{"compound": "hexagonal YSeH", "space_group": "P-6m2", "system": "-2.4% strain applied along the [11-20] axis", "method": "GGA-PBEsol", "average volume per atom [A^3/atom]": 15.7}
{"compound": "trigonal MgAl2Ge2", "space_group": "P-3m1", "method": "PET-OMat-S (machine-learned potential)", "average volume per atom [A^3/atom]": 20.2}
{"compound": "hexagonal TaC", "space_group": "P6_3mc", "method": "GGA-PBEsol", "average volume per atom [A^3/atom]": 13.8, "measured": "TaC (Fm-3m): volume = 11.04 Å³/atom (diffraction)"}
{"compound": "rock-salt InSb", "space_group": "Fm-3m", "method": "GGA-PBE", "average volume per atom [A^3/atom]": 29.1, "measured": "InSb (F-43m): volume = 34.12 Å³/atom (diffraction)"}
{"compound": "AlI3O9", "space_group": "P63", "method": "PET-OMat-S (machine-learned potential)", "average volume per atom [A^3/atom]": 14.8}
{"compound": "tetragonal Fe5B2Si", "space_group": "I4/mcm", "method": "r²SCAN", "remark": "doubtful", "average volume per atom [A^3/atom]": 9.9}
{"compound": "orthorhombic LaAlO3", "space_group": "Imma", "method": "SevenNet-l3i5+D3(BJ) (machine-learned potential)", "average volume per atom [A^3/atom]": 10.9, "measured": "LaAlO3 (Pm-3m): volume = 11.11 Å³/atom (diffraction)"}
{"compound": "SnTiO4", "space_group": "Cmmm", "method": "SevenNet-l3i5+D3(BJ) (machine-learned potential)", "average volume per atom [A^3/atom]": 11.5}
{"compound": "monoclinic Na2H3CO4F", "space_group": "P2_1/m", "method": "r²SCAN", "average volume per atom [A^3/atom]": 9.6}
{"compound": "tetragonal Hf4Ni3As6P2", "space_group": "P-4m2", "method": "GGA-PBE", "average volume per atom [A^3/atom]": 16.4}
{"compound": "hexagonal Cd3B2Ge3C2", "space_group": "P-6m2", "system": "at p = 3 GPa", "method": "SevenNet-l3i5 (machine-learned potential)", "average volume per atom [A^3/atom]": 15.1}
{"compound": "tetragonal KNaPbN2", "space_group": "P-4m2", "system": "+0.75% strain applied along the [110] axis", "method": "GGA-PBE", "average volume per atom [A^3/atom]": 21.8}